First-principles data

Task: estimate the DFT-PBEsol result for Co substituting for Nb (4-fold site) in γ-Nb4N3 in I4/mmm (25% Co).
Answer: average DOS within approximately ±0.4 eV of the Fermi level 0.707 states/eV per atom

Q: What does DFT-PBEsol give for a neutral Ag vacancy (V_Ag) (site 1 of 4) in Ag₈MgSn₂ in P1̄, No. 2 (33-atom cell, from the pure elements)?
A: The ΔEf is 0.61 eV.

Q: What does DFT-HSE06 give for the (010) face of AlGePSr₂ in P2₁/m, No. 11 (16.9 Å film)?
A: The calculated direct gap Eg,dir is 0.815 eV.

Task: estimate the r²SCAN+rVV10 result for LiO in Pnma.
Answer: mean atomic volume 8.0 Å³ per atom
In the lab, LiO (P63/mmc) shows a volume of 8.37 Å³/atom (diffraction).

Q: What does DFT (LDA) give for Ge₂Ru₃Sc₃Si in P6̄2m, No. 189?
A: The average DOS within approximately ±0.4 eV of the Fermi level is 0.339 states/eV per atom.

Q: What does MS1 give for Ag replacing In (Ag_In) in InLa₃Ru in R3c, No. 161 (1 in 6)?
A: The average DOS within approximately ±0.4 eV of the Fermi level is 0.805 states/eV per atom.

Q: What does DFT-r2SCAN give for the (100) face of Fe₂Si₂U in I4/mmm, No. 139 (7.8 Å film) (remark: doubtful)?
A: The average DOS within approximately ±0.2 eV of the Fermi level is 0.757 states/eV per atom, the spin polarisation in the vicinity of the Fermi level is -44.04 % and the maximum atom-resolved spin moment is 2.847 μB.

Task: estimate the DFT-r2SCAN result for the (010) face of Mo₃Ta₃V₂ in Immm, No. 71 (4.5 Å film).
Answer: nearest-neighbor distance averaged over all atoms 2.591 Å, film thickness t from the outermost nuclear positions 2.319 Å and closest atom–atom distance 2.480 Å

Task: estimate the r²SCAN+rVV10 result for a sheet of WSeTe in Pmmn (1 layer).
Answer: nearest-neighbor distance averaged over all atoms 2.592 Å, thickness d from the bottommost to the topmost atom 3.641 Å, lattice constant a 3.419 Å and b lattice parameter 5.909 Å

Task: estimate the DFT-r2SCAN result for ordered InP₀.₂₅Sb₀.₇₅ in R3m, No. 160.
Answer: enthalpy of formation -0.23 eV/atom

Q: What does DFT-HSE06 give for Au₃La in P6₃/mmc, No. 194?
A: The C33 is 152.5 GPa, the C44 is 35.68 GPa, the Poisson's ratio νH in the Hill approximation is 0.370, the polycrystalline longitudinal sound velocity is 2.930 km/s, the transverse acoustic velocity vT in polycrystalline form is 1.331 km/s and the θD from the mean sound velocity is 157.8 K.

Q: What does SOGGA11 give for a neutral interstitial Cu atom (Cuᵢ) in BiCsO₂ in C2/c, No. 15 (32-atom cell)?
A: The total spin moment ms of the cell is 1 μB and the maximum atom-resolved spin moment is 0.217 μB.

Task: estimate the HSEsol result for the (001) face of CrHf₂N₃ in Immm, No. 71 (4.6 Å film).
Answer: calculated band-gap energy 0.00 eV

Q: What does BEEF-vdW give for the (100) surface of BaScAu in P4/nmm (14.5 Å film)?
A: The workfunction is 2.75 eV.

Task: estimate the DFT-HSE06 result for the (100) face of Cu₂GeSe₃ in Cmc2₁, No. 36 (5.8 Å film).
Answer: calculated direct gap Eg,dir 2.010 eV
Experimentally, bulk Cu2GeSe3 (Imm2) has a band gap of 0.78 eV.

Task: estimate the DFT-HSE06 result for a neutral Pd vacancy (V_Pd) in AlPd₂ScSr in I4̄m2, No. 119 (25-atom cell).
Answer: average DOS within approximately ±0.4 eV of the Fermi level 0.590 states/eV per atom

Task: estimate the HISS result for the (112̄0) face of Co₂Ga₄IrNi in R3̄m, No. 166 (8.2 Å film).
Answer: magnetization M 0.40 μB per atom

Task: estimate the mTASK result for P replacing O (P_O) in Br₂OSr₂ in Ibam, No. 72 (1 in 6).
Answer: total spin moment ms of the cell 0.991 μB

Q: What does MACE-MPA-0 (machine-learned potential) give for P replacing Sb (P_Sb) (site 4 of 4) in ordered In₀.₇₅Al₀.₂₅Sb in R3m, No. 160 (1 in 16)?
A: The substitution energy E_sub is -0.10 eV.

Q: What does DFT-HSE06 give for AuCu₄Pd₅ in Amm2, No. 38?
A: The average DOS within approximately ±0.4 eV of the Fermi level is 0.387 states/eV per atom.

Q: What does r²SCAN+SOC give for AuCsSe₃U in Cmcm, No. 63?
A: The maximum atom-resolved spin moment is 2.043 μB and the maximum absolute local orbital moment is 1.067 μB.

Q: What does DFT (LDA) give for BiIn₃Ni₂ in Fmm2, No. 42?
A: The average DOS within approximately ±0.4 eV of the Fermi level is 0.498 states/eV per atom.

Q: What does HSE12s give for the (001) face of FeLaSi₂ in Cmcm, No. 63 (6.0 Å film)?
A: The average DOS within approximately ±0.2 eV of the Fermi level is 0.289 states/eV per atom, the spin polarisation in the vicinity of the Fermi level is 1.41 % and the maximum atom-resolved spin moment is 3.071 μB.

Q: What does rVV10 give for a sheet of As₂SeTe₂ in R3̄m, No. 166 (2 layers)?
A: The cleavage energy Ecl is 0.45 J/m2.

Task: estimate the DFT-HSE06 result for the (010) face of IrP₂ in P2₁/c, No. 14 (11.6 Å film).
Answer: E_vac − E_VBM 5.41 eV

Q: What does DFT-PBEsol give for Cr₃MnO₈ in Cm, No. 8?
A: The magnetization M is 0.75 μB per atom.

Task: estimate the DFT-r2SCAN result for NiPd in P3m1, No. 156.
Answer: average DOS within approximately ±0.2 eV of the Fermi level 0.892 states/eV per atom, mean carrier speed at the Fermi energy 3.562 10⁵ m/s, spin polarisation in the vicinity of the Fermi level -56.99 % and maximum atom-resolved spin moment 0.997 μB

Q: What does DFT-PBEsol give for the (110) face of CuH₂K in C2/m, No. 12 (16.6 Å film)?
A: The electron affinity χ is 1.74 eV.

Task: estimate the MACE-MPA-0 (machine-learned potential) result for the (110) face of Mg₃Pd₄Ta in P4/mmm, No. 123 (4.1 Å film).
Answer: surface energy γ 1.32 J/m2

Task: estimate the MACE-MPA-0 (machine-learned potential) result for Mo₂Si₆Ta in C2/m, No. 12.
Answer: mean atomic volume 13.8 Å³ per atom

Q: What does SOGGA give for a neutral native Zr interstitial (Zrᵢ) in Ru₁₂Si₇Zr₂ in P6̄, No. 174 (42-atom cell)?
A: The average DOS within approximately ±0.4 eV of the Fermi level is 0.717 states/eV per atom.

Task: estimate the DFT-PBEsol result for a neutral Te vacancy (6-fold site) in a sheet of Bi2Sb2S3Te3 (20-atom cell).
Answer: electron affinity χ 4.68 eV